First-principles data

Pb4CdSTe4 (R-3m) (+1.6% biaxial strain in the (0001) plane, other dimensions held) was studied in DD-r²SCANH, where its calculated smallest direct gap equals 1.164 eV.

ordered In0.25Ga0.5Al0.25Sb (Amm2) (-2% biaxial strain in the (100) plane) was studied in B3LYP, where its calculated smallest direct gap equals 1.148 eV.

BaPbF6 (R-3) (+6.75% shear strain between [1-100] and [0001]) was studied in hybrid DFT (HSE06), where its calculated smallest direct gap equals 5.481 eV.

B3 BeS (-2% biaxial strain in the (110) plane) was studied in GW (G0W0@PBEsol), where its calculated smallest direct gap equals 6.961 eV.

NaAlSe2 (C2/c) (-0.8% biaxial strain in the (001) plane) was studied in DFT (LDA), where its calculated smallest direct gap equals 2.332 eV.

As measured, MgGeN2 (Pna21) has a band gap of 4.28 eV (film, optical transmittance). Within hybrid DFT (HSE06), MgGeN2 (I-42d) is found to have a calculated smallest direct gap of 4.054 eV and a hole effective mass (harmonic mean over directions) of 0.580 m_0.

When GaP0.4Sb0.6 (alloy, zinc blende, F-43m) is measured, the band gap is 1.04 eV (film, 300 K, spectroscopic ellipsometry). Within TASK, ordered GaP0.4Sb0.6 (I-4m2) is found to have a calculated smallest direct gap of 0.912 eV.

Within hybrid DFT (HSE06), Cu2HgSiS4 (I-42m) (on the lattice of Cu2HgGeS4) is found to have a calculated smallest direct gap of 1.518 eV.

Within DFT (LDA), SnZnSe2 (R3m) (at 1 GPa) is found to have a calculated smallest direct gap of 0.724 eV.

Within optB86b-vdW, Rb2PdH2 (I4/mmm) (on the lattice of Cs2PdH2) is found to have a calculated smallest direct gap of 1.246 eV.

Pb2SiS4 (Ama2) was studied in DFT (LDA), where its calculated smallest direct gap equals 1.700 eV.

KNaZnS2 (C2/c) was studied in DSH, where its calculated smallest direct gap equals 4.560 eV.

Experiment gives WO3 (P21/c) a smallest direct gap of 3.5 eV (direct optical gap, photoelectrochemical). Within DFT-PBEsol, WO3 (Pbcm) is found to have a calculated smallest direct gap of 1.202 eV.

Mg2Zn3CdSe4Te2 (P1) was studied in DD-RSH-CAM+SOC, where its calculated smallest direct gap equals 2.499 eV.

Within GW (G0W0@PBE), CaSnF6 (P312) (at 4 GPa) is found to have a calculated smallest direct gap of 9.825 eV.

Cd3S2Te (R3m) was studied in hybrid DFT (HSE06), where its calculated smallest direct gap equals 0.841 eV.

ordered Ge0.5Sn0.5S0.75Te0.25 (Amm2) was studied in r²SCANh, where its calculated smallest direct gap equals 1.297 eV.

AuCuAl2Se4 (I-4) (+1.12% shear strain between [100] and [001]) was studied in hybrid DFT (HSE06), where its calculated smallest direct gap equals 1.757 eV, its elastic strain energy equals 0.274 meV/atom and its shear stress component equals 0.341 GPa.

Within vdW-DF-cx, ZrSnO4 (Cmmm) is found to have a calculated smallest direct gap of 1.764 eV.

YSc5WO12 (P1) was studied in DD-r²SCANH, where its calculated smallest direct gap equals 5.471 eV.

Measurements on Al2S3 (P61) find a band gap of 4.1 eV. Within r²SCAN50, Al2S3 (C2/m) is found to have a calculated smallest direct gap of 5.910 eV.

Be2CdSSe2 (Cmc2_1) was studied in GW (G0W0@r²SCAN), where its calculated smallest direct gap equals 4.008 eV.

Within PBEsol0+SOC, Ca2ScTaO6 (I4/m) is found to have a calculated smallest direct gap of 5.863 eV.

ordered ZrS0.5SeTe0.5 (Pm) was studied in r²SCAN+rVV10 (remark: doubtful: the gap is so narrow that the bands may be crossed or inverted), where its calculated smallest direct gap equals 0.316 eV.

BaSr4N2S2 (C2/m) was studied in DFT-PBEsol, where its calculated smallest direct gap equals 0.928 eV.

Measurements on unstrained Se (P3221) find a smallest direct gap of 1.95 eV (at an unstated temperature). t-Se (+1% uniaxial strain along [0001]) was studied in LDA (VWN), where its calculated smallest direct gap equals 0.816 eV.

Al2SiTe (I-42d) (+2.25% shear strain between [001] and [100]) was studied in DFT-PBEsol, where its calculated smallest direct gap equals 0.881 eV.

Fr2TlInCl6 (Fm-3m) was studied in hybrid DFT (HSE06), where its calculated smallest direct gap equals 4.279 eV.

YSc2AlN4 (R3m) was studied in rev-vdW-DF2, where its calculated smallest direct gap equals 1.306 eV.

Within hybrid DFT (HSE06), FrRb2Ag3P2 (R-3m) is found to have a calculated smallest direct gap of 2.009 eV.

ordered MgTe0.2Se0.8 (Immm) was studied in hybrid DFT (HSE06), where its calculated smallest direct gap equals 1.664 eV.

Within PBE0-1/3, MgPb3SnS5 (R3m) (-2.4% uniaxial strain along [0001]) is found to have a calculated smallest direct gap of 1.539 eV, an elastic strain energy of 3.024 meV/atom and an applied uniaxial stress (σ > 0 for tension) of -1.628 GPa.